Task: estimate the GGA-PBE result for zinc fluoride (ZnF2) (Fm-3m, cubic).
Answer: atomic volume 10.9 Å³/atom
As measured, ZnF2 (P42/mnm) has a volume of 11.55 Å³/atom (diffraction).

Q: What does GGA-PBE give for defect chalcopyrite manganese thiogallate?
A: The ΔH_f is -0.66 eV per atom.